Computed values

Calculations on monoclinic As2 Ca1 Mg2 (No. 12) with LDA yield a volume of 22.2 Å³ per atom. In the lab, As2 Ca1 Mg2 (P-3m1) shows a volume of 23.26 Å³/atom (diffraction).
With revTPSS, we obtain for AsVO4 (Cmcm) a net magnetic moment of 0.33 μB per atom.